DFT results

[r2SCAN] CaCdZnO3 [P21/m]: volume = 12.0 Å³ per atom
[PET-MAD-S 1.6+D3(BJ) (machine-learned potential)] Li₂CaMgBr₄Cl₂ [P1], -1% uniaxial strain along [010]: volume = 24.0 Å³ per atom
[vdW-DF3-opt2] ordered BeS₀.₅Se₀.₅ [P4̄m2], -1% biaxial strain in the (100) plane: volume = 15.4 Å³ per atom
[SG4] TiTaGe₂ [Pmmm]: volume = 16.0 Å³ per atom
[HSE06] Zn₂SnSiBiAs₃ [P1]: volume = 25.5 Å³ per atom
[rev-vdW-DF2] alpha-HgS: volume = 24.3 Å³ per atom [experiment: volume 23.55 Å³/atom (diffraction)]
[PET-OMat-S+D3(BJ) (machine-learned potential)] Al₃BP₃As [Pmm2]: volume = 18.3 Å³ per atom
[r²SCAN+SOC] LaPtNi [Imma]: volume = 18.2 Å³ per atom
[rVV10] GaCl2Br [C2/m], at 1.5 GPa: volume = 27.2 Å³ per atom
[r2SCAN] SrMgBiH [P4/nmm]: volume = 24.2 Å³ per atom
[SCAN+rVV10] BeZn₃SSe₃ [P3m1]: volume = 20.2 Å³ per atom
[HSE06] MgZn3S2Se2 [Pm]: volume = 22.3 Å³ per atom
[r2SCAN] monoclinic Ga₂Se₃, +4.5% biaxial strain in the (010) plane: volume = 27.0 Å³ per atom [experiment: unstrained Ga2Se3 (Cc): volume 24.56 Å³/atom (diffraction)]
[r2SCAN] Nb₂PdSi₂ [Immm]: volume = 15.2 Å³ per atom
[r2SCAN] Pb₆S₅ [C2/m], +1% biaxial strain in the (001) plane: volume = 28.0 Å³ per atom
[r²SCAN+SOC] Nb₃Ge₅As [C2]: volume = 16.2 Å³ per atom